DFT results

* anatase HfO2 in I41/amd, (001) surface, 10.5 Å film: DFT-PBEsol ionisation energy 5.94 eV
* Hf₂ZrS₆ in C2/m, No. 12, 2D sheet, 1-layer slab: PBE+rVV10L ionisation energy 6.37 eV
* Be₃ZnS₂Te₂ in R3m, No. 160, (112̄0)-oriented surface, 5.8 Å thick film: DFT (r2SCAN) ionisation energy 5.86 eV
* BiSbSeTe₂ in R3m, No. 160, 2D sheet, 2-layer stack: PBE+D3(BJ) (remark: doubtful) ionisation energy 4.85 eV
* AlAs, slab cut parallel to the (110) plane, t ≈ 10 Å, outermost As atoms replaced with Sb: rSCAN ionisation energy 5.02 eV
* wurtzite CdS in P6₃mc, No. 186, (101̄0)-oriented surface, 18.1 Å thick film: DFT (r2SCAN) ionisation energy 6.22 eV [lab value: CdS (P63mc): ionisation energy 7.26 eV (photoemission)]
* γ-GaSe, 2D sheet, 1-layer slab: r²SCAN+D3(BJ) ionisation energy 6.06 eV [lab value: GaSe (P-6m2): ionisation energy 5.4 eV (ultraviolet photoemission in ultrahigh vacuum)]
* ordered Sc₀.₈In₀.₂N in I4/mmm, No. 139, (110)-oriented surface, 9.1 Å thick film: r²SCAN+D3(BJ)-ATM ionisation energy 3.94 eV
* α-GeS, 2D sheet, 2-layer stack: HSE06@PBE ionisation energy 5.20 eV [lab value: GeS (orthorhombic layered, Pnma): ionisation energy 5.74 eV (XPS)]
* AlIn₅N₆ in P31m, No. 157, (101̄0)-oriented surface, 15.8 Å thick film: DFT (LDA) ionisation energy 5.68 eV
* BiSbSe₃, 2D sheet: HSEsol ionisation energy 6.18 eV
* alumotantite (AlTaO₄), (010)-oriented surface, 5.6 Å thick film: PBE0@PBE ionisation energy 9.16 eV